First-principles data

Task: estimate the PET-OMat-S (machine-learned potential) result for NbCo4Ti5 (P4/mmm).
Answer: lowest optical-branch frequency at the BZ center (negative for an imaginary mode) 61.88 1/cm

Task: estimate the rev-vdW-DF2 result for Bi4Te3 (R-3m, rhombohedral).
Answer: ΔH_f -0.2 eV/atom

Q: What does HSE06+D3(BJ) give for C6H4BCl3N2Se (C2/m, monoclinic) (at 4.5 GPa) (remark: doubtful)?
A: The harmonic average of the effective mass of holes over crystal directions is 1.651 m_e.

Experimentally, LaFeO3 (orthorhombic perovskite, Pnma) has an ordered moment of 4.6 μB (for Fe).
Task: estimate the PBEsol+U result for LaFeO3 (R-3c) (spins 90° spiral).
Answer: largest single-site spin moment (m_max) 3.873 μB